Task: estimate the DFT-PBE result for AuCd4Pb4Pd3 [#21].
Answer: N(E) within ~0.4 eV of EF 0.425 states/eV per atom

Q: What does PBE0@PBE give for BiNaO6Sn2 [#99]?
A: The calculated Eg (direct) is 4.419 eV.

Q: What does DFT-PBEsol give for HfIn2MgO6 [#164] (+2.25% axial strain along [11-20] at fixed cross-section)?
A: The minimum optical phonon frequency ω_min at the Γ point (imaginary modes negative) is 68.92 cm-1, the direction-averaged optical dielectric constant is 4.924 and the static refractive index n(0) averaged over directions is 2.219.

Q: What does r2SCAN+rVV10 give for Se [Pbam] (remark: doubtful: it relaxed to a cell whose proportions differ from the given one's by over 8%)?
A: The V/N is 24.7 Å³/atom.
As measured, Se (P21/c) has a volume of 30.28 Å³/atom (diffraction).

Task: estimate the PBEsol0 result for NbMnCoAl [F-43m] (-1.5% biaxial strain in the (001) plane, other dimensions held) (remark: doubtful: the step to a band edge, which was taken from another method's bands, may not hold here).
Answer: calculated Eg (direct) 1.835 eV

Task: estimate the PET-MAD-S 1.6 (machine-learned potential) result for cubic CaTiO3 [Pm-3m].
Answer: speed of sound (longitudinal, polycrystalline) 9.264 km s⁻¹, transverse sound velocity vt of the polycrystalline aggregate 5.357 km s⁻¹ and elastic-constant Debye temperature TD 786.2 K
As measured, CaTiO3 (Pnma) has a Debye temperature of 750 K (calorimetric, from low-temperature heat capacity). As measured, CaTiO3 (perovskite, Pnma) has a longitudinal speed of sound of 8.84 km/s (isotropic aggregate value) and a transverse speed of sound of 5.07 km/s (isotropic aggregate value).

Task: estimate the rSCAN result for Ti3Nb3Al2C4 [P-3m1] (+1% biaxial strain in the (0001) plane).
Answer: V/N 13.3 Å³/atom

Q: What does DFT-PBEsol give for BaGeHfO6Sr [#216]?
A: The ΔEf is -2.95 eV/atom.

Q: What does DFT-PBEsol give for AlCoRuTa [#99] (P = 2 GPa)?
A: The dilatation ΔV/V is -0.875 %.

Q: What does rev-vdW-DF2 give for a freestanding sheet of S5Sc4Se (remark: doubtful)?
A: The conduction band minimum below the vacuum level is 5.40 eV.

Q: What does DFT-r2SCAN give for CoO4Zn3 [#6]?
A: The largest local spin magnetic moment μ_spin is 2.367 Bohr magnetons.

Q: What does DFT-PBEsol give for O4PV [#65] (biaxial ε∥ = -2.4%, (001) plane)?
A: The longest O bond length in the first coordination shell is 1.761 angstrom and the lattice strain Δd/d0 of the (001) planes is 1.917 %.

Task: estimate the DFT-PBEsol result for CdO4Y2 [#139] (P = 4 GPa).
Answer: V/N 13.1 Å³/atom

Q: What does DFT-PBEsol give for forsterite (magnesium orthosilicate) [#62] (P = 3 GPa)?
A: The calculated VBM–CBM gap is 4.85 eV.
In the lab, Mg2SiO4 (forsterite, Pnma) at ambient pressure shows a band gap of 8.7 eV (300 K, normal-incidence specular reflectance).

Task: estimate the DFT (LDA) result for ZrS [P63/mmc].
Answer: N(E) within ~0.2 eV of EF 0.394 states/eV per atom and mean Fermi speed 3.882 10⁵ m/s

Task: estimate the DFT-PBEsol result for GeHfO8Si2 [#17].
Answer: V/N 10.4 Å³/atom

Q: What does DFT-PBE give for Br2ClCsPb [#123]?
A: The unit cell dimension a is 5.876 angstrom, the unit-cell edge length c is 12.03 angstrom, the mass per unit volume is 4.280 g/cm3, the mean distance to the closest neighbouring atom is 3.183 angstrom, the shortest Br–X distance (X in the first shell) is 2.938 angstrom and the longest Br bond length in the first coordination shell is 3.028 angstrom.

Q: What does DFT-PBE give for Cr6CoCu [P-6m2] (on the lattice of V6CoCu)?
A: The N(E) within ~0.2 eV of EF is 1.366 states/eV per atom, the DOS spin polarization near EF is -12.58 % and the largest local spin magnetic moment μ_spin is 1.201 Bohr magnetons.

Q: What does DFT-r2SCAN give for GeSi [#160] (biaxial ε∥ = +0.5%, (0001) plane)?
A: The V/N is 21.5 Å³/atom.

Task: estimate the WC result for delafossite copper gallium oxide.
Answer: V/N 11.0 Å³/atom
In the lab, it shows a volume of 11.32 Å³/atom (diffraction).

Task: estimate the DFT-PBEsol result for CdMg5O6 [#12] (biaxial ε∥ = -0.75%, (001) plane).
Answer: V/N 9.9 Å³/atom

Task: estimate the DFT-r2SCAN result for SSe2Sn3 [#71].
Answer: V/N 26.4 Å³/atom

Task: estimate the PET-OMat-S (machine-learned potential) result for PtTl2 [I4/mcm].
Answer: elastic stiffness constant C44 9.92 GPa, VRH Poisson's ratio 0.359, speed of sound (longitudinal, polycrystalline) 2.377 km s⁻¹, transverse sound velocity vt of the polycrystalline aggregate 1.114 km s⁻¹ and elastic-constant Debye temperature TD 130.3 K

Task: estimate the DFT-PBE result for As2GeSTe3 [#44] (P = 3 GPa).
Answer: longest S bond length in the first coordination shell 2.346 angstrom and dilatation ΔV/V -6.790 %